| Compound | Symmetry | Case | lab value | Theory | Remark | Result |
|---|---|---|---|---|---|---|
| SiGe | R3̄m, #166 | ε_biax = +0.5% in the (0001) plane | Si0.5Ge0.5 (diamond-type random alloy, Fd-3m): highest zone-centre phonon = 490 cm⁻¹ (film, 300 K, Raman scattering) | PET-MAD-S 1.6 (machine-learned potential) | without LO-TO splitting | highest Γ-point phonon frequency 466 cm-1 |
| Y₃Co₆Al₂ | Im3̄m, #229 | - | - | GGA-PBE | - | magnetization M 0.40 Bohr magnetons per atom |
| CoB | Cmcm | -1.2% uniaxial strain along [100] | unstrained CoB (Pnma): volume = 7.86 Å³/atom (diffraction) | PET-OMat-S (machine-learned potential) | - | cell volume per atom 7.8 Å3/atom |
| CuCl₂ | - | 2D slab, ε_biax = +0.5% in plane | - | GGA-PBEsol | - | magnetization M 0.00 Bohr magnetons per atom |
| Ru3Ga4 | C2/m | +1% biaxial strain in the (100) plane, other dimensions held | - | revPBE | - | density of electronic states g(E) within roughly 0.2 eV on either side of the Fermi level 0.768 states/eV per atom |
| KLaZr2O6 | I-42m | +0.8% biaxial strain in the (001) plane | - | PET-MAD-S 1.6 (machine-learned potential) | - | strain energy E_s 1.540 meV/atom; ⟨σ_∥⟩ (tension positive) 2.206 GPa |
| ZrS₂ | - | 2D slab, ε_biax = +1.5% in plane | - | HSEsol | - | computed minimum direct band gap 2.585 eV |
| CuGaSiO₄ | Cc, #9 | ε_biax = -0.5% in the (001) plane | - | r²SCAN | - | unit cell dimension a 5.989 Å; unit-cell parameter b 10.35 Å; lattice constant c 5.685 Å; mass per unit volume 4.781 g/cm³; ⟨d_NN⟩ 1.694 Å; minimum first-shell distance around Si 1.593 Å |